## rhombohedral FeAuF6 [R-3], -1.6% biaxial strain in the (10-10) plane
DFT (r2SCAN) results
remark: without LO-TO splitting
highest phonon wavenumber at q = 0 (without LO–TO splitting): 516 cm^-1

## tetragonal Ca3PdAg2 [P4/mmm]
WC results
remark: doubtful
DOS within ~0.2 eV of EF: 0.516 states/eV per atom

## trigonal Ga2Al2N3As [P3m1]
WC results
DOS within ~0.2 eV of EF: 0.133 states/eV per atom

## orthorhombic BeCd2O3 [Imm2]
MACE-MPA-0+D3(BJ) (machine-learned potential) results
remark: without LO-TO splitting
highest phonon wavenumber at q = 0 (without LO–TO splitting): 726 cm^-1

## ScTa2Al4 [I4/mmm]
DFT (PBEsol) results
room-temperature resistivity: 22.8 μΩ cm

## Al4GaN5 [R-3m]
hybrid DFT (HSE06) results
E_f: -1.09 eV per atom

## monoclinic WSSe [C2/m]
r2SCAN+rVV10 results
density ρ: 8.452 g cm⁻³
average nearest-neighbor distance: 2.461 angstrom
length of lattice vector a: 12.85 angstrom
lattice constant b: 3.239 angstrom
unit cell dimension c: 5.615 angstrom
β (conventional cell): 97.49 °

## orthorhombic CsH2I [Pmmn]
DSH results
calculated band gap: 7.32 eV

## cubic AuMgCuZn [F-43m]
DFT-LDA results
cell volume per atom: 14.2 A^3/atom

## tetragonal ordered Ti1.5Hf0.5In [P4/mmm]
DFT (PBEsol) results
room-temperature resistivity: 31.5 μΩ cm

## tetragonal TiNi2Al [P4/mmm]
r2SCAN+rVV10 results
remark: doubtful: it includes the strain energy of another functional's geometry
E_f: -0.52 eV per atom

## tetragonal AuMgCu2 [P4/mmm]
DFT (r2SCAN) results
room-temperature resistivity: 4.2 μΩ cm

## rhombohedral Hg3S2Se [R3m]
DFT (PBEsol) results
E_f: -0.20 eV per atom

## hexagonal YCsO2 [P6_3/mmc]
MACE-MPA-0 (machine-learned potential) results
cell volume per atom: 21.4 A^3/atom

## tetragonal ordered MgSe0.5Te0.5 [P4/mmm]
DFT (PBEsol) results
remark: doubtful
hole eff. mass (directional harmonic avg.): 0.323 mₑ

## NaAgPbCdCl6 [R3]
PBEsol+D3(BJ) results
average electron effective mass: 0.94 mₑ

## Nb4VGe [Amm2]
DFT (r2SCAN) results
remark: doubtful: the cell and its end members may not have kept one structure
V5Ge–Nb5Ge mixing energy (Cmmm endmembers as reference): 32.69 meV per atom

## SnSi7 [Amm2], +0.75% uniaxial strain along [001]
DFT (r2SCAN) results
remark: without LO-TO splitting
highest phonon wavenumber at q = 0 (without LO–TO splitting): 494 cm^-1

## CdHgZn2Se4 [P3m1], +2.25% shear strain between [11-20] and [1-100]
hybrid DFT (HSE06) results
lowest zone-center optical phonon frequency (negative if imaginary): 24.57 cm^-1

## rhombohedral HgPbF6 [R-3]
DFT-LDA results
remark: doubtful: it relaxed to a cell whose proportions differ from the given one's by over 8%
cell volume per atom: 14.4 A^3/atom

## cubic Ca2AgSn [Fm-3m]
OFR2 results
E_f: -0.53 eV per atom

## tetrataenite (NiFe)
HISS results
remark: doubtful: the cell isn't fully relaxed
lowest zone-center optical phonon frequency (negative if imaginary): 227.0 cm^-1

## orthorhombic ScWO4 [Cmmm]
DFT (PBEsol) results
E_f: -2.69 eV per atom

## B2 cobalt monoaluminide [Pm-3m], +3% biaxial strain in the (111) plane, other dimensions held
HSE03 results
lowest zone-center optical phonon frequency (negative if imaginary): 289.1 cm^-1

## gold, +3% uniaxial strain along [001]
DFT (r2SCAN) results
basal-plane ρλ: 8.580 10⁻¹⁶ Ω m²
ρλ figure of merit for c-axis transport: 8.443 10⁻¹⁶ Ω m²
tension-positive uniaxial stress: 1.202 GPa

## tetragonal LaCuBN [P4/nmm]
DFT (r2SCAN) results
elastic stiffness c33: 225.9 GPa
elastic stiffness c44: 74.93 GPa
ν (Hill average): 0.289
vL (polycrystal): 5.721 km s⁻¹
polycrystalline shear wave velocity: 3.116 km s⁻¹
elastic Debye temperature θD: 433.5 K

## hexagonal Hf4ZnGeC2 [P-6m2], on the lattice of Hf4AuGeC2
v2-sregTM results
remark: doubtful: the average over energy may be far from the value at the Fermi level itself, and can even change the other way
DOS within ~0.2 eV of EF: 0.418 states/eV per atom

## rhombohedral LaGaO3 [R-3c]
AM05 results
cell volume per atom: 11.7 A^3/atom
measured: volume = 11.91 Å³/atom (diffraction)

## orthorhombic FeCuB2 [Imm2]
MACE-MPA-0 (machine-learned potential) results
lowest zone-center optical phonon frequency (negative if imaginary): 132.8 cm^-1

## rhombohedral carbon [R-3m], +3.6% shear strain between [1-100] and [0001]
r2SCAN+rVV10 results
remark: doubtful: the k-mesh, or the interpolation on it, may be too coarse; without LO-TO splitting
highest phonon wavenumber at q = 0 (without LO–TO splitting): 1613 cm^-1
measured: unstrained C (diamond, Fd-3m): highest zone-centre phonon = 1332 cm⁻¹ (single crystal, Raman)

## trigonal Sn2GeSe3 [P3m1], -0.8% biaxial strain in the (11-20) plane
SOGGA11 results
remark: doubtful: differences from other cells or methods may come from unequal k-meshes, smearings or other settings
lowest zone-center optical phonon frequency (negative if imaginary): 79.86 cm^-1

## orthorhombic Cs2CaClI3 [Immm]
MACE-MPA-0 (machine-learned potential) results
E_f: -1.90 eV per atom